First-principles data

RbTaSI4 (C2) by optB88-vdW → atomic volume 37.0 A^3/atom
ilmenite-type calcium tin oxide, ε_[11-20] = -3%, uniaxial by DFT-LDA → atomic volume 12.8 A^3/atom [measured: unstrained CaSnO3 (R-3): volume 13.29 Å³/atom (diffraction)]
ZrSe2S6 (C2/m) by rVV10 → atomic volume 22.8 A^3/atom
CuCd2InSe4 (Cm) by BEEF-vdW → atomic volume 28.4 A^3/atom
SnCu (Cmcm) by vdW-DF-cx → atomic volume 18.0 A^3/atom [measured: SnCu (P63/mmc): volume 19.33 Å³/atom (diffraction)]
SrCuNiP2 (I-4m2) by rMS-RPBEl → atomic volume 16.0 A^3/atom
LaPd4Pt (Cmmm) by HSE06 hybrid DFT → atomic volume 18.5 A^3/atom
Mg3CdTe2S2 (Cmm2) by rSCAN → atomic volume 28.2 A^3/atom
Cs2NiPdCoS4 (C2/m) by HSE06 hybrid DFT → atomic volume 26.1 A^3/atom
CaPtPb2O6 (Cmmm), P = 2.5 GPa by mBEEF → atomic volume 14.0 A^3/atom
IrAgSn4 (P4/mmm) by r²SCAN+SOC → atomic volume 23.4 A^3/atom
Sc3Co2PdAg3Zn3 (Imm2) by r2SCAN meta-GGA → atomic volume 16.0 A^3/atom
Ca2Zr2PbGeO10 (P1) by DFT (PBEsol) → atomic volume 13.5 A^3/atom
In3Al3NP5 (P3m1), P = 1.5 GPa by HSE06 hybrid DFT → atomic volume 20.9 A^3/atom
GaB2P3 (P3m1), at 4 GPa by SevenNet-0 (machine-learned potential) → atomic volume 13.7 A^3/atom
Hg3Ga3TeSe2I3 (P31m) by HSE06+D3 → atomic volume 31.5 A^3/atom
W2SnS3Se3 (Cm) by r²SCAN+D3(BJ) → atomic volume 21.0 A^3/atom
In2AlN3 (P-3m1), P = 9 GPa by r²SCAN-L → atomic volume 10.8 A^3/atom
Sr2Ca2Bi2S (I4/mmm), ε_[001] = -1.5%, uniaxial by AM05 → atomic volume 33.0 A^3/atom
WFe (Cmmm) by DFT (PBEsol) → atomic volume 12.9 A^3/atom
TaAg (C2/m) by DFT (PBEsol) → atomic volume 16.9 A^3/atom
MnGaGe (P4/nmm) by optB88-vdW → atomic volume 15.2 A^3/atom
Li4OBrI (I4mm) by DFT (PBEsol) → atomic volume 16.5 A^3/atom
silicon ditelluride (Fd-3m) by mBEEF → atomic volume 27.3 A^3/atom